Computed values

strontium manganese iridium oxide (SrMnIrO₆) (No. 163); the learned potential PET-OMATPES, at its own relaxed structure and not DFT's; MLIP-relaxed volume: 13.32 Å³/atom; ML-potential energy of formation for structures optimised with the same potential: -1.757 eV per atom; formation energy with respect to competing phases, with relaxations and energies from the same ML interatomic potential: -9 meV atom⁻¹
lithium iron niobium oxide (LiFe₂NbO₆) (No. 43); the learned potential PET-OMATPES, at its own relaxed structure and not DFT's; MLIP-relaxed volume: 10.12 Å³/atom; ML-potential energy of formation for structures optimised with the same potential: -2.077 eV per atom; formation energy with respect to competing phases, with relaxations and energies from the same ML interatomic potential: 19 meV atom⁻¹
Na₂Sr₂FeO₂S₂ (No. 139); the learned potential PET-OMATPES, at its own relaxed structure and not DFT's; MLIP-relaxed volume: 18.26 Å³/atom; ML-potential energy of formation for structures optimised with the same potential: -1.853 eV per atom; formation energy with respect to competing phases, with relaxations and energies from the same ML interatomic potential: 118 meV atom⁻¹
AgSr2FeO6 (R-3); the learned potential PET-OMATPES, at its own relaxed structure and not DFT's; MLIP-relaxed volume: 12.24 Å³/atom; ML-potential energy of formation for structures optimised with the same potential: -1.741 eV per atom; formation energy with respect to competing phases, with relaxations and energies from the same ML interatomic potential: 92 meV atom⁻¹
CeCrH8 (Amm2); the learned potential PET-OMATPES, at its own relaxed structure and not DFT's; MLIP-relaxed volume: 7.65 Å³/atom; ML-potential energy of formation for structures optimised with the same potential: -0.221 eV per atom; formation energy with respect to competing phases, with relaxations and energies from the same ML interatomic potential: 61 meV atom⁻¹
samarium holmium indium oxide (SmHoIn₂O₆) (No. 38); the learned potential PET-OMat, at its own relaxed structure and not DFT's; MLIP-relaxed volume: 13.01 Å³/atom; ML-potential energy of formation for structures optimised with the same potential: -2.484 eV per atom; formation energy with respect to competing phases, with relaxations and energies from the same ML interatomic potential: 81 meV atom⁻¹
rhenium nickel iridium arsenide (ReNi₄Ir₂As₂) (No. 63); the learned potential PET-OMATPES, at its own relaxed structure and not DFT's; MLIP-relaxed volume: 12.87 Å³/atom; ML-potential energy of formation for structures optimised with the same potential: -0.045 eV per atom; formation energy with respect to competing phases, with relaxations and energies from the same ML interatomic potential: 209 meV atom⁻¹
rubidium lanthanum copper telluride (RbLaCuTe₃) (No. 12); the learned potential PET-MAD, at its own relaxed structure and not DFT's; MLIP-relaxed volume: 34.60 Å³/atom; ML-potential energy of formation for structures optimised with the same potential: -1.159 eV per atom; formation energy with respect to competing phases, with relaxations and energies from the same ML interatomic potential: 71 meV atom⁻¹
zinc sulfide (ZnS₃) (No. 113); the learned potential PET-MAD, at its own relaxed structure and not DFT's; MLIP-relaxed volume: 26.22 Å³/atom; ML-potential energy of formation for structures optimised with the same potential: -0.367 eV per atom; formation energy with respect to competing phases, with relaxations and energies from the same ML interatomic potential: 131 meV atom⁻¹
TaNF (No. 166); the learned potential PET-MAD, at its own relaxed structure and not DFT's; MLIP-relaxed volume: 12.26 Å³/atom; ML-potential energy of formation for structures optimised with the same potential: -1.784 eV per atom; formation energy with respect to competing phases, with relaxations and energies from the same ML interatomic potential: 388 meV atom⁻¹
Mn₂GeTcO₆ (No. 146); the learned potential PET-OMATPES, at its own relaxed structure and not DFT's; MLIP-relaxed volume: 10.88 Å³/atom; ML-potential energy of formation for structures optimised with the same potential: -1.838 eV per atom; formation energy with respect to competing phases, with relaxations and energies from the same ML interatomic potential: 15 meV atom⁻¹
CdNiC₂N₂ (No. 157); the learned potential PET-OMATPES, at its own relaxed structure and not DFT's; MLIP-relaxed volume: 13.82 Å³/atom; ML-potential energy of formation for structures optimised with the same potential: 0.355 eV per atom; formation energy with respect to competing phases, with relaxations and energies from the same ML interatomic potential: 384 meV atom⁻¹
Mg₃Ga₂Te₂O₁₂ (No. 5); the learned potential PET-MAD, at its own relaxed structure and not DFT's; MLIP-relaxed volume: 11.35 Å³/atom; ML-potential energy of formation for structures optimised with the same potential: -1.902 eV per atom; formation energy with respect to competing phases, with relaxations and energies from the same ML interatomic potential: 100 meV atom⁻¹
rubidium manganese osmium oxide (Rb₂Mn₂OsO₆) (No. 162); the learned potential PET-OMATPES, at its own relaxed structure and not DFT's; MLIP-relaxed volume: 14.80 Å³/atom; ML-potential energy of formation for structures optimised with the same potential: -1.641 eV per atom; formation energy with respect to competing phases, with relaxations and energies from the same ML interatomic potential: 164 meV atom⁻¹
lithium zinc phosphide (LiZnP) (No. 129); the learned potential PET-MAD, at its own relaxed structure and not DFT's; MLIP-relaxed volume: 15.79 Å³/atom; ML-potential energy of formation for structures optimised with the same potential: -0.577 eV per atom; formation energy with respect to competing phases, with relaxations and energies from the same ML interatomic potential: 91 meV atom⁻¹ [experimental value: LiZnP (F-43m): volume = 16.08 Å³/atom (diffraction)]
sodium uranium oxide (Na₄U₃O₁₀) (No. 139); the learned potential PET-OMATPES, at its own relaxed structure and not DFT's; MLIP-relaxed volume: 15.32 Å³/atom; ML-potential energy of formation for structures optimised with the same potential: -2.851 eV per atom; formation energy with respect to competing phases, with relaxations and energies from the same ML interatomic potential: 181 meV atom⁻¹
lithium osmium tungsten oxide (LiOsWO₆) (No. 146); the learned potential PET-MAD, at its own relaxed structure and not DFT's; MLIP-relaxed volume: 11.10 Å³/atom; ML-potential energy of formation for structures optimised with the same potential: -1.790 eV per atom; formation energy with respect to competing phases, with relaxations and energies from the same ML interatomic potential: 103 meV atom⁻¹
HfTa4C3S (P-3m1); the learned potential PET-MAD, at its own relaxed structure and not DFT's; MLIP-relaxed volume: 14.17 Å³/atom; ML-potential energy of formation for structures optimised with the same potential: -0.853 eV per atom; formation energy with respect to competing phases, with relaxations and energies from the same ML interatomic potential: 94 meV atom⁻¹
uranium rhenium boride (URe₂B₆) (No. 71); the learned potential PET-OMATPES, at its own relaxed structure and not DFT's; MLIP-relaxed volume: 10.08 Å³/atom; ML-potential energy of formation for structures optimised with the same potential: -0.424 eV per atom; formation energy with respect to competing phases, with relaxations and energies from the same ML interatomic potential: 117 meV atom⁻¹
CrN (R-3m); the learned potential PET-OMATPES, at its own relaxed structure and not DFT's; MLIP-relaxed volume: 9.06 Å³/atom; ML-potential energy of formation for structures optimised with the same potential: -0.818 eV per atom; formation energy with respect to competing phases, with relaxations and energies from the same ML interatomic potential: 21 meV atom⁻¹ [experimental value: CrN (Fm-3m): volume = 8.92 Å³/atom (diffraction), formation enthalpy = -123 kJ/mol (298 K)]
U11Mo2N7 (I4/mmm); the learned potential PET-OMATPES, at its own relaxed structure and not DFT's; MLIP-relaxed volume: 15.95 Å³/atom; ML-potential energy of formation for structures optimised with the same potential: -0.983 eV per atom; formation energy with respect to competing phases, with relaxations and energies from the same ML interatomic potential: 96 meV atom⁻¹
CaZnClF3 (R3m); the learned potential PET-MAD, at its own relaxed structure and not DFT's; MLIP-relaxed volume: 14.90 Å³/atom; ML-potential energy of formation for structures optimised with the same potential: -3.033 eV per atom; formation energy with respect to competing phases, with relaxations and energies from the same ML interatomic potential: 97 meV atom⁻¹
protactinium copper antimonide (Pa₃CuSb₅) (No. 193); the learned potential PET-MAD, at its own relaxed structure and not DFT's; MLIP-relaxed volume: 24.52 Å³/atom; ML-potential energy of formation for structures optimised with the same potential: -0.595 eV per atom; formation energy with respect to competing phases, with relaxations and energies from the same ML interatomic potential: 74 meV atom⁻¹
Hf-Pt-Cu compound HfPtCu (No. 63); the learned potential PET-MAD, at its own relaxed structure and not DFT's; MLIP-relaxed volume: 15.64 Å³/atom; ML-potential energy of formation for structures optimised with the same potential: -0.719 eV per atom; formation energy with respect to competing phases, with relaxations and energies from the same ML interatomic potential: 104 meV atom⁻¹
barium manganese nickel antimonide (Ba₂Mn₂NiSb₄) (No. 99); the learned potential PET-OMATPES, at its own relaxed structure and not DFT's; MLIP-relaxed volume: 27.68 Å³/atom; ML-potential energy of formation for structures optimised with the same potential: -0.729 eV per atom; formation energy with respect to competing phases, with relaxations and energies from the same ML interatomic potential: 62 meV atom⁻¹
PaO₂F (No. 62); the learned potential PET-MAD, at its own relaxed structure and not DFT's; MLIP-relaxed volume: 12.59 Å³/atom; ML-potential energy of formation for structures optimised with the same potential: -3.932 eV per atom; formation energy with respect to competing phases, with relaxations and energies from the same ML interatomic potential: 39 meV atom⁻¹
cesium manganese oxide (CsMnO₂) (No. 15); the learned potential PET-OMATPES, at its own relaxed structure and not DFT's; MLIP-relaxed volume: 19.45 Å³/atom; ML-potential energy of formation for structures optimised with the same potential: -1.870 eV per atom; formation energy with respect to competing phases, with relaxations and energies from the same ML interatomic potential: 87 meV atom⁻¹
UVReB6 (Imm2); the learned potential PET-OMATPES, at its own relaxed structure and not DFT's; MLIP-relaxed volume: 9.75 Å³/atom; ML-potential energy of formation for structures optimised with the same potential: -0.580 eV per atom; formation energy with respect to competing phases, with relaxations and energies from the same ML interatomic potential: 66 meV atom⁻¹
CsFeSi₂O₆ (No. 1); the learned potential PET-OMATPES, at its own relaxed structure and not DFT's; MLIP-relaxed volume: 17.31 Å³/atom; ML-potential energy of formation for structures optimised with the same potential: -2.528 eV per atom; formation energy with respect to competing phases, with relaxations and energies from the same ML interatomic potential: 40 meV atom⁻¹
barium iron oxide (Ba₃FeO₄) (No. 167); the learned potential PET-OMATPES, at its own relaxed structure and not DFT's; MLIP-relaxed volume: 18.78 Å³/atom; ML-potential energy of formation for structures optimised with the same potential: -2.555 eV per atom; formation energy with respect to competing phases, with relaxations and energies from the same ML interatomic potential: -30 meV atom⁻¹
UO₄H₂ (No. 8); the learned potential PET-OMATPES, at its own relaxed structure and not DFT's; MLIP-relaxed volume: 10.09 Å³/atom; ML-potential energy of formation for structures optimised with the same potential: -2.224 eV per atom; formation energy with respect to competing phases, with relaxations and energies from the same ML interatomic potential: 84 meV atom⁻¹ [experimental value: UO4H2 (Pbca): volume = 12.59 Å³/atom (diffraction); UO4H2 (phase not stated): formation enthalpy = -375.4 kcal/mol (298 K)]
Hf-Re-Ir-Be compound Hf₄Re₃Ir₂Be₃ (No. 194); the learned potential PET-MAD, at its own relaxed structure and not DFT's; MLIP-relaxed volume: 15.39 Å³/atom; ML-potential energy of formation for structures optimised with the same potential: -0.534 eV per atom; formation energy with respect to competing phases, with relaxations and energies from the same ML interatomic potential: 113 meV atom⁻¹